{"formula": "PtSe2 (platinum diselenide)", "case": "2D slab", "xc": "DFT-LDA", "E_vac − E_CBM [eV]": 4.5}
{"formula": "AgPd", "sg": "P3m1", "case": "2 + 2 superlattice", "xc": "DFT (PBE)", "calculated density [g cm⁻³]": 10.80, "mean nearest-neighbor separation [Å]": 2.831, "length of lattice vector a [Å]": 2.848, "lattice parameter c [Å]": 9.380, "mean separation ⟨d⟩ between silver and its 12 closest neighbors [Å]": 2.872, "mean separation ⟨d⟩ between palladium and its 12 closest neighbors [Å]": 2.840}
{"formula": "FeCr", "sg": "Pm-3m", "case": "superlattice period 1 + 1", "xc": "SevenNet-0 (machine-learned potential)", "bulk modulus [GPa]": 249}
{"formula": "Bi2MnTe4", "case": "2D slab, bilayer, 0° twist, Te atop Te", "xc": "r2SCAN+rVV10", "theoretical bandgap [eV]": 0.8}
{"formula": "PtS2", "case": "sheet, two layers, turned 180°, S over S", "xc": "HSE06@PBE", "theoretical E_g (direct) [eV]": 2.276}
{"formula": "V4ZrHf", "sg": "Pmma", "case": "superlattice period 2 + 2", "xc": "WC", "remark": "doubtful: it includes the strain energy of another functional's geometry", "E_f [eV atom⁻¹]": 0.0}
{"formula": "SiSe2 (silicon diselenide)", "sg": "Ibam", "xc": "PBE+D3(BJ)", "static dielectric constant ε_0": 7}
{"formula": "ZrHfSe2Te2", "sg": "Pm", "xc": "DFT (PBEsol)", "remark": "doubtful: it includes the strain energy of another functional's geometry", "E_f [eV atom⁻¹]": -1.1}
{"formula": "Bi2Te3 (bismuth telluride)", "case": "2D slab, bilayer, parallel stacking, Te over Bi", "xc": "PBE+D3(BJ)", "E_vac − E_CBM [eV]": 4.3}
{"formula": "WO3 (tungsten trioxide)", "sg": "P4/nmm", "xc": "PET-OMAD-S (machine-learned potential)", "cell volume per atom [Å³/atom]": 14, "experimental value": "volume = 13.83 Å³/atom (diffraction)"}
{"formula": "ThSiTe", "sg": "I4/mmm", "xc": "DFT (PBEsol)", "E_f [eV atom⁻¹]": -0.9}
{"formula": "Ce2TeI2", "case": "2D slab, bilayer, parallel stacking, I over Te", "xc": "PBE+D3(BJ)", "length of lattice vector a [Å]": 4.350, "mean nearest-neighbor separation [Å]": 3.146, "thickness between the outermost atoms [Å]": 18.59, "center-to-center interlayer distance [Å]": 10.92}